[HSE06] Cs2CaCd2S4 [#12]: theoretical smallest direct gap = 2.998 eV
[PET-OMat-S (machine-learned potential)] CdZn3Se2Te2 [R3m] (remark: without LO-TO splitting): top optical phonon = 211 cm-1
[LDA] NaCaClBr2 [Cmcm]: energy of formation = -2.26 eV/atom
[PBEsol] AcScTeO6 [#149], uniaxial ε_[0001] = +2%, ε⊥ = 0: energy relative to the unstrained cell = 2.370 meV/atom, uniaxial stress, positive in tension = 2.964 GPa
[r2SCAN] GeNb2SiSb2 [P-4m2]: density of states within about 0.4 eV of the Fermi level = 0.215 states/eV per atom
[HSE06] Mg2CoCu3 [#166]: theoretical band gap = 0.00 eV
[PET-OMAD-S (machine-learned potential)] SrIrGe2 [R-3m], +2.25% biaxial strain in the (0001) plane (remark: without LO-TO splitting): top optical phonon = 177 cm-1
[N12] AuPdSn [#216], keeping the AuInSn lattice: theoretical band gap = 0.00 eV
[LDA] RbAuICl [#160] (remark: doubtful): hole mass (harmonic mean over directions) = 1.871 m_e
[AM05] RbCdCl2Br [#123]: theoretical band gap = 1.28 eV
[WC] LaCuO3 [#167], under uniaxial strain of +2.4% in the [11-20] direction: density of states within about 0.2 eV of the Fermi level = 0.277 states/eV per atom, energy relative to the unstrained cell = 2.159 meV/atom, uniaxial stress, positive in tension = 3.431 GPa
[PBEsol] A15 V3Ir [#223], under uniaxial strain of +3% in the [001] direction: volume = 13.4 Å³/atom; vs expt.: unstrained V3Ir (Pm-3n): volume = 13.70 Å³/atom (diffraction)
[rVV10] Bi2Te3-type In2Te3, under uniaxial strain of +1.5% in the [11-20] direction: density of states within about 0.2 eV of the Fermi level = 0.326 states/eV per atom, energy relative to the unstrained cell = 1.012 meV/atom, uniaxial stress, positive in tension = 0.667 GPa
[r²SCAN+SOC] Rh5Cu [#123]: volume = 13.4 Å³/atom
[PBEsol] ZnPt2Ga [#139] (remark: without LO-TO splitting): top optical phonon = 191 cm-1
[LDA] ordered Cd0.8Zn0.2Se0.2Te0.8 [#119]: energy of formation = -0.32 eV/atom
[RPA@r²SCAN] Cu3AgCl4 [#121]: energy of formation = -0.61 eV/atom
[r2SCAN] Zn3Se2Te [#44], biaxially strained by -1.5% in the (001) plane: lattice constant a = 4.058 Å, lattice constant b = 12.16 Å, lattice constant c = 5.900 Å, density = 5.495 g/cm³, mean distance to the nearest neighbour = 2.475 Å, shortest distance from Zn to its first shell of neighbours = 2.449 Å
[PBEsol] LaLu3S8 [#1] (remark: without LO-TO splitting): top optical phonon = 497 cm-1
[PET-OMat-S (machine-learned potential)] CuAg2SnSe4 [#82]: shear modulus (Hill average) = 12.67 GPa, Young's modulus (Hill average) = 35.09 GPa, elastic constant C11 = 62.14 GPa, elastic constant C12 = 47.88 GPa, elastic constant C13 = 44.85 GPa, elastic constant C33 = 58.91 GPa
[r2SCAN] PtNi5 [#123]: volume = 11.5 Å³/atom
[r2SCAN] Mo2SnC [#187], keeping the Mo2GaC lattice: phonon-limited resistivity at 300 K = 30.7 μΩ cm
[r2SCAN] K3ScNb2O8 [#164]: energy of formation = -2.82 eV/atom
[revTPSS] In3SnGe2Sb3 [#146]: density of states within about 0.4 eV of the Fermi level = 0.375 states/eV per atom